Calculations on WO2 (P42/mnm) with r2SCAN+U yield a heat of formation of -2.0 eV/atom. In the lab, WO2 (P21/c) shows a formation enthalpy of -589.9 kJ/mol.

With r2SCAN, we obtain for a configurationally random alloy of Ag2.25Ni0.75Pt (Pm-3m) a mean absolute spin magnetic moment within Ni atomic spheres of 0.98 μB and a mean absolute spin magnetic moment within Pt atomic spheres of 0.09 μB.

Calculations on a configurationally random alloy of ZnSnP0.208Sb1.792 (I-42d) with HSE06 yield a calculated band gap with SOC of 0.40 eV, a calculated bowing constant of the band gap of 1.35 eV and an Eg bowing b including spin-orbit effects of 1.19 eV.

Calculations on a complex of a vacancy on the gallium sublattice and a zinc atom occupying a gallium lattice site (VGa–ZnGa) in cubic GaSb with HSE06 yield an Eb (energy cost of separating the pair) for Zn_Ga (q = -1) + V_Ga (q = -1) ⇌ (Zn_Ga-V_Ga) (q = -2) of -0.14 eV, an Eb (energy cost of separating the pair) for Zn_Ga (q = -1) + V_Ga (q = -2) ⇌ (Zn_Ga-V_Ga) (q = -3) of -0.32 eV and an Eb (energy cost of separating the pair) for Zn_Ga (q = -1) + V_Ga (q = -3) ⇌ (Zn_Ga-V_Ga) (q = -4) of -0.66 eV.

Calculations on the (001) surface of Zn3Mo2O9 (P21/m) (ending in O over O and Mo) with r2SCAN yield a surface formation energy of 0.5 J m⁻².

With r2SCAN, we obtain for the (1 1 0) face of La2O(CN2)2 (C2/c) (N-terminated, with C beneath) a calculated surface band gap of 3.44 eV.

Calculations on interstitial barium (Ba_i) in BaSiN2 (Cmce) with HSE06 (remark: further charges may be stable) yield a transition level ε(2+/+) measured from the VBM of 2.50 eV, a transition level ε(2+/+) measured down from the CBM of 1.62 eV, a transition level ε(+/0) measured from the VBM of 3.01 eV and a donor ionization energy (+/0) of 1.11 eV.

With r2SCAN, we obtain for the (0001) surface of T2-MgAl2C2 (P-3m1) (ending in Al over C) a directionally averaged tensile surface stress of 3.7 N/m.

With r2SCAN with HSE06 band edges, we obtain for interstitial beryllium (Be_i) in CdBe2Se3 (Fdd2) (growth conditions most conducive to defect formation) an E_f(q = +2, EF = E_VBM) of -0.61 eV, an E_f(q = +1, EF = E_VBM) of 1.78 eV, an E_f(q = 0, EF = E_VBM) of 4.24 eV, an E_f(q = -1, EF = E_VBM) of 6.79 eV, an E_f(q = -2, EF = E_VBM) of 9.50 eV and an E_f(q = -3, EF = E_VBM) of 13.42 eV.

Calculations on the (1 0 1) face of EuIrSi3 (I4mm) (Si-terminated, with Si and Ir beneath) with r2SCAN yield a workfunction of 4.8 eV.

Calculations on ruthenium interstitial migration in 4H-SiC (q=+2) with RPA+ on r2SCAN's orbitals (remark: this method missed its lab check) yield a ΔEm for migration in the (0 0 1) plane of 3.38 eV.

With r2SCAN+rVV10, we obtain for NiPtBi (P-3m1) a heat of formation of -0.1 eV/atom.

Calculations on the (10-11) face of Nb7S8 (P3m1) (S-terminated, with 2 S beneath) with r2SCAN yield a workfunction of 4.3 eV.

With r2SCAN, we obtain for a neutral Co vacancy in NiAs-type CoSb (P63/mmc) (Co-rich) a formation energy of 0.2 eV.

Calculations on the (001) surface of Y2IrPtSi4 (Amm2) (ending in Pt over 2 Si and, on the other side, ending in Y over Si) with r2SCAN yield a γ_avg of 1.86 J m⁻² and a mean direction-averaged surface stress (tensile positive) of 2.0 N/m.

With r2SCAN with HSE06 band edges, we obtain for a tungsten atom occupying an arsenic lattice site (WAs) in PbAs2O6 (P-31m) a number of unpaired electrons in the +1 charge state of 0.00, a number of unpaired electrons in the 0 charge state of 1 and a number of unpaired electrons in the -1 charge state of 0.00.

With r2SCAN, we obtain for the (1 1 1) face of rocksalt InSe (terminated by a half layer of In, with Se beneath) an outward relaxation of surface In atoms relative to the slab center of -0.03 angstrom.

With r2SCAN+rVV10, we obtain for the (1 0 1) face of Sc4GeTe4 (C2/m) (Sc4GeTe4-terminated, with Sc4GeTe4 beneath) an outward relaxation of surface Ge atoms relative to the slab center of -0.01 angstrom.

Calculations on antimony dissolved at low concentration in FeSi-type MnSi with r2SCAN (remark: it replaces Si) yield a dissolution energy at saturation of 1.99 eV and a ΔV on adding the solute of 9.3 Å³ per solute atom.

With r2SCAN+rVV10, we obtain for the (0001) surface of NiAs-type ScTe (P63/mmc) (ending in half a plane of Te over Sc) a workfunction of 4.3 eV.

Calculations on a silicon atom occupying a titanium lattice site (SiTi) in α-PbO2-type TiO2 (growth conditions most conducive to defect formation) with r2SCAN with HSE06 band edges yield an E_form (EF at midgap) of 1.04 eV.

With r2SCAN+rVV10 with HSE06 band edges, we obtain for Li on Sr's site in Rb2SrThS4 (P2/m) (in the growth that favours it most) an E_f(q = +3, EF = E_VBM) of -0.10 eV, an E_f(q = +2, EF = E_VBM) of 0.33 eV, an E_f(q = +1, EF = E_VBM) of 0.51 eV, an E_f(q = 0, EF = E_VBM) of 1.40 eV and an E_f(q = -1, EF = E_VBM) of 2.38 eV.

With r2SCAN with HSE06 band edges, we obtain for a nitrogen atom occupying a germanium lattice site (NGe) in antifluorite Mg2Ge (growth conditions most conducive to defect formation) an E_f(q = +1, EF = E_VBM) of 2.22 eV and an E_f(q = 0, EF = E_VBM) of 2.62 eV.

With HSE06, we obtain for the (010) surface of LiIO3 (Pna21) (ending in O over O, from the bulk band edges) an ionization potential (IP) of 8.4 eV.

With r2SCAN with HSE06 band edges, we obtain for interstitial O in monoclinic Dy2O3 (C2/m) (in the growth that favours it most) (remark: further charges may be stable) an E_form (EF at midgap) of 0.81 eV.

With r2SCAN, we obtain for a configurationally random alloy of Sn0.25Zn0.75O (P63mc) (remark: The cell didn't keep the structure that is given, since its atoms moved up to 1.8 Å from their sites, so its values are those of a distorted form) an average Zn–O bond length of 2.01 angstrom and an average Sn–O bond length of 2.43 angstrom.

Calculations on interstitial fluorine (F_i) in Na3ScF6 (P21/c) (growth conditions most conducive to defect formation) with r2SCAN with HSE06 band edges yield an E_form (EF at midgap) of -0.54 eV.

Calculations on Zn vacancy in CsTmZnTe3 (Cmcm) with HSE06 (remark: 4f levels left out) yield a transition level ε(−/2−) measured from the VBM of 0.43 eV and a transition level ε(−/2−) measured down from the CBM of 1.66 eV.

Calculations on a cobalt atom occupying an yttrium lattice site (CoY) in CsYCdSe3 (Cmcm) with HSE06 yield a transition level ε(2+/0) measured from the VBM of 0.19 eV, a transition level ε(2+/0) measured down from the CBM of 2.95 eV, an acceptor ionization energy (0/−) of 0.74 eV, a transition level ε(0/−) measured down from the CBM of 2.40 eV, a transition level ε(−/2−) measured from the VBM of 2.74 eV and a transition level ε(−/2−) measured down from the CBM of 0.40 eV.

With HSE06, we obtain for hafnium interstitial migration in zincblende ZnSe (q=+2) (remark: this method missed its lab check) a migration barrier in all three dimensions of 0.67 eV.

Calculations on a nickel atom occupying a gallium lattice site (NiGa) in GaPoBr (P21/c) (growth conditions most conducive to defect formation) with r2SCAN+rVV10 with HSE06 band edges (remark: further charges may be stable) yield an E_form (EF at midgap) of 1.24 eV.

Calculations on the (1 0 0) face of rocksalt YN (YN-terminated, with YN beneath, from the bulk band edges) with HSE06 yield an electron affinity χ of 2.6 eV.